- LiSH (Pcca): r2SCAN+rVV10 V/N 15.4 Å^3/atom [experiment: LiSH (Ama2): volume 15.90 Å³/atom (diffraction)]
- KAg$_{2}$TaSe$_{4}$ (Ama2): r2SCAN+rVV10 V/N 29.2 Å^3/atom
- La$_{3}$GaO (Pm$\bar{3}$m): r2SCAN+rVV10 V/N 24.8 Å^3/atom
- YMgSn$_{2}$ (I$\bar{4}$2m): r²SCAN V/N 25.0 Å^3/atom